1. BaYSe<sub>2</sub>F (P4/mmm, tetragonal): rev-vdW-DF2 formation energy -2.6 eV per atom
2. barium magnesium antimonide (BaMg<sub>2</sub>Sb<sub>2</sub>) (I4/mmm, tetragonal): MACE-MPA-0 (machine-learned potential) volume 31 Å³ per atom; vs experiment: BaMg2Sb2 (P-3m1): volume = 31.92 Å³/atom (diffraction)
3. MgLuNi2P2 (P-3m1): DFT-r2SCAN phonon-limited resistivity at 300 K 16 μΩ cm
4. cubic Laves phase ZrCo<sub>2</sub>, under uniaxial strain of -1.6% in the [001] direction: MS2 volume 13 Å³ per atom; vs experiment: unstrained ZrCo2 (Fd-3m): volume = 13.89 Å³/atom (diffraction)
5. TiW intermetallic (Cmmm, orthorhombic): DFT-PBEsol volume 16 Å³ per atom
6. WGeSi (Fdd2, orthorhombic): PET-OMAD-S (machine-learned potential) volume 14 Å³ per atom
7. lanthanum tin phosphide (La<sub>4</sub>SnP) (P4/mmm, tetragonal): DFT-r2SCAN resistivity times mean free path, ρλ (along c) 23.86 10⁻¹⁶ Ω m²
8. MgBe2As2 (P-3m1): PET-OMAD-S (machine-learned potential) bulk modulus 78 GPa